Computed values

## ordered HgSe0.5Te0.5 in Pmmn, orthorhombic
r2SCAN meta-GGA results
calculated bandgap: 0.0 eV

## zinc metasilicate in Pnma, orthorhombic
WC results
calculated bandgap: 3.8 eV

## Sn2ZrS3Te3 in P3m1, trigonal
DFT-LDA results
calculated bandgap: 0.0 eV

## RbY2TlSe4 in P-6m2
rMS-RPBEl results
calculated bandgap: 2.1 eV

## Ti3NbSiC2 in Cmcm, orthorhombic
HSE06 hybrid DFT results
calculated bandgap: 0.0 eV

## Ir6LiAl5 in Cmmm, +1.5% uniaxial strain along [001]
DFT (PBEsol) results
calculated bandgap: 0.0 eV

## KBa2BiO5 in Immm, -0.5% biaxial strain in the (010) plane
DD-RSH-CAM results
calculated bandgap: 4.6 eV

## Ta4SnC2As in P-6m2, hexagonal, (0001) plane strained biaxially by +0.8%
HSE06 hybrid DFT results
calculated bandgap: 0.0 eV

## Ti4CoCu in P4/mmm, on the lattice of Ti4CoAg
r2SCAN meta-GGA results
calculated bandgap: 0.0 eV

## SrAgTeBr in P4/nmm
WC results
calculated bandgap: 1.1 eV

## langasite Ba3Fe3Si2TaO14, 120-degree spin ordering
LC-ωPBE results
calculated bandgap: 9.7 eV

## tetrafluorogermane in C2/c, monoclinic
r²SCAN+rVV10 results
calculated bandgap: 6.4 eV

## δ-GaSe in P63mc
HSE06+D3(BJ) results
calculated bandgap: 1.9 eV
lab value: GaSe (P63mc): band gap 2.3 eV (film, 3 layers, 77 K, scanning tunnelling spectroscopy)

## hexagonal tantalum diboride, (10-10) plane strained biaxially by +3%
TM results
calculated bandgap: 0.0 eV
lab value: unstrained TaB2 (P6/mmm): band gap 0 eV (metallic, no gap)

## orthorhombic caesium lead bromide in Pnma, orthorhombic, (010)-plane biaxial strain: -1.5%, cell clamped out of plane
HSE06@PBE results
calculated bandgap: 3.6 eV

## PF3 in Ama2, -0.75% biaxial strain in the (100) plane
GW (G₀W₀@r²SCAN) results
calculated bandgap: 10.2 eV

## Ag3P11 in Cm, monoclinic, under an applied pressure of 4.5 GPa
HSE06 hybrid DFT results
calculated bandgap: 1.4 eV

## Cr2Pd3Pt3 in Fmmm, orthorhombic
HISS results
remark: not the ground state
calculated bandgap: 0.0 eV

## ordered Al0.5Ga0.5N in P3m1, trigonal, +1.2% [11-20] uniaxial strain
DFT (PBEsol) results
calculated bandgap: 2.3 eV

## selenium disulphide in P6_3/mmc, hexagonal
HSE06+D3(BJ) results
calculated bandgap: 0.5 eV

## C4H7BrINTe2 in Cc, monoclinic
MS-B86bl results
calculated bandgap: 2.2 eV

## Mo2Sn2C in P6_3/mmc, hexagonal
AM05 results
calculated bandgap: 0.0 eV

## ordered Zr0.8Ti0.2N in C2/m, monoclinic
DFT (PBEsol) results
calculated bandgap: 0.0 eV

## Mo4ReS6Te4 in R3m, at 2 GPa
r²SCAN-L results
calculated bandgap: 0.0 eV